Calculated properties

Cu3NbSe3S (R3m) was studied in GGA-PBE, where its unit cell dimension a equals 7.955 Å and its c lattice constant equals 10.01 Å.
Within GGA-PBE, antifluorite Li2Se is found to have a unit cell dimension a of 6.005 Å, a mass per unit volume of 2.848 g/cc, an avg. NN distance r_NN of 2.600 Å and an average distance between Se and its 8 nearest neighbours of 2.600 Å. In the lab, Li2Se (Fm-3m) shows a = 6.005 Å (antifluorite) and a density of 2.83 g/cm³ (fluorite, X-ray).
N substituting for O (site 2 of 7) in La2Ti2O7 (Cmc21) (3.57% N) was studied in GGA-PBEsol, where its unit cell dimension a equals 3.912 Å, its cell parameter along the b axis equals 25.44 Å, its c lattice constant equals 5.509 Å, its mean dopant–nearest-neighbour distance equals 1.891 Å and its atomic volume change ΔΩ/Ω_0 equals 0.226 %.
Within GGA-PBE, Ga4AlAs5 (Cm) is found to have a unit cell dimension a of 7.024 Å, a cell parameter along the b axis of 4.074 Å, a c lattice constant of 16.71 Å, an avg. NN distance r_NN of 2.483 Å and an average distance between Ga and its 4 nearest neighbours of 2.488 Å.
Tantalum on the tin site in SnGeSi2O8 (Pm) (1 of 4 replaced) was studied in GGA-PBEsol, where its unit cell dimension a equals 4.376 Å, its cell parameter along the b axis equals 2.859 Å, its c lattice constant equals 8.901 Å, its average distance from the impurity site to the 6 nearest atoms equals 2.008 Å and its atomic volume change ΔΩ/Ω_0 equals 0.011 %.
TiMoS4 (P-6m2) was studied in rev-vdW-DF2, where its unit cell dimension a equals 3.239 Å and its c lattice constant equals 12.12 Å.
Within DFT-LDA, LuAlO3 (R32) is found to have a unit cell dimension a of 5.215 Å and a c lattice constant of 13.64 Å.
Within GGA-PBE, cinnabar-type CdTe (P3121) is found to have a unit cell dimension a of 4.614 Å and a c lattice constant of 10.51 Å.
HfTaNbC3 (P3m1) was studied in r2SCAN meta-GGA, where its unit cell dimension a equals 3.202 Å and its c lattice constant equals 7.821 Å.
ScAgS2 (R3m) was studied in GGA-PBEsol, where its unit cell dimension a equals 3.700 Å, its c lattice constant equals 20.28 Å, its mass per unit volume equals 4.495 g/cc, its avg. NN distance r_NN equals 2.480 Å and its shortest interatomic distance d_min equals 2.390 Å.
GaN (+2% biaxial strain in the (0001) plane) was studied in GGA-PBEsol, where its unit cell dimension a equals 3.245 Å and its c lattice constant equals 5.136 Å. When unstrained GaN (wurtzite, P63mc) is measured, a = 3.189, c = 5.185 Å (298 K).
Within DFT-LDA, BAl3N4 (P-43m) is found to have a unit cell dimension a of 4.168 Å.
Zr3Ta3Mo2Si4 (Amm2) was studied in GGA-PBEsol, where its unit cell dimension a equals 5.108 Å, its cell parameter along the b axis equals 8.665 Å and its c lattice constant equals 8.865 Å.
Within GGA-PBEsol, Au substituting for Ir in TaIrSi (Pnma) (1 in 8) is found to have a unit cell dimension a of 6.383 Å, a cell parameter along the b axis of 3.775 Å, a c lattice constant of 7.301 Å, an average distance from the impurity site to the 4 nearest atoms of 2.483 Å and an atomic volume change ΔΩ/Ω_0 of 0.818 %.
hexagonal antiperovskite BiBa3N was studied in GGA-PBEsol, where its unit cell dimension a equals 7.550 Å, its c lattice constant equals 6.618 Å, its mass per unit volume equals 6.455 g/cc, its avg. NN distance r_NN equals 2.880 Å and its average distance between Bi and its 12 nearest neighbours equals 3.898 Å. In the lab, it shows a = 7.611, c = 6.679 Å (2H, BaNiO3 type).
Within DFT-LDA, zinc blende CdO is found to have a unit cell dimension a of 5.015 Å, a mass per unit volume of 6.764 g/cc, an avg. NN distance r_NN of 2.171 Å and a shortest interatomic distance d_min of 2.171 Å. In the lab, CdO (Fm-3m) shows a density of 8.15 g/cm³ (293 K, crystalline).
Ca4Bi2O (I4/mmm) was studied in GGA-PBEsol, where its unit cell dimension a equals 4.698 Å, its c lattice constant equals 16.37 Å, its mass per unit volume equals 5.464 g/cc, its avg. NN distance r_NN equals 2.686 Å and its average distance between O and its 4 nearest neighbours equals 2.349 Å. In experiments on it, a = 4.719 Å.
Au5Sb (R32) was studied in GGA-PBEsol, where its unit cell dimension a equals 5.212 Å and its c lattice constant equals 13.88 Å.
Within GGA-PBEsol, aluminum on the mercury site in tiemannite (HgSe) (with 6.25% aluminum) is found to have a unit cell dimension a of 6.121 Å, an average distance from the impurity site to the 4 nearest atoms of 2.440 Å and an atomic volume change ΔΩ/Ω_0 of -0.584 %.
Cd substituting for Al in CuPt-ordered GaAlAs2 (R3m) (1 in 7) was studied in r2SCAN meta-GGA, where its unit cell dimension a equals 4.021 Å, its c lattice constant equals 19.83 Å, its average distance from the impurity site to the 4 nearest atoms equals 2.598 Å and its atomic volume change ΔΩ/Ω_0 equals 1.428 %.
Sb substituting for Se in In2SeS (P-6m2) (1 in 8) was studied in PBE+D3(BJ), where its unit cell dimension a equals 3.944 Å, its c lattice constant equals 16.65 Å, its average distance from the impurity site to the 3 nearest atoms equals 2.827 Å and its atomic volume change ΔΩ/Ω_0 equals 0.893 %.
A 2D form of TiSn4S10 was studied in GGA-PBEsol, where its unit cell dimension a equals 3.592 Å, its cell parameter along the b axis equals 31.32 Å and its thickness d from the bottommost to the topmost atom equals 3.010 Å.
Aluminum on the zinc site (site 5 of 6) in Zn6S4SeTe (P3m1) (with 16.7% aluminum) was studied in GGA-PBEsol, where its unit cell dimension a equals 3.963 Å, its c lattice constant equals 18.82 Å, its average distance from the impurity site to the 4 nearest atoms equals 2.369 Å and its atomic volume change ΔΩ/Ω_0 equals 1.442 %.
Within GGA-PBE, manganese on the zinc site in Mg2CdZnS4 (I-42m) (+1.2% biaxial strain in the (001) plane, 1/4 doping) is found to have a unit cell dimension a of 5.781 Å, a c lattice constant of 11.13 Å, an average distance from the impurity site to the 4 nearest atoms of 2.412 Å and an atomic volume change ΔΩ/Ω_0 of 0.349 %.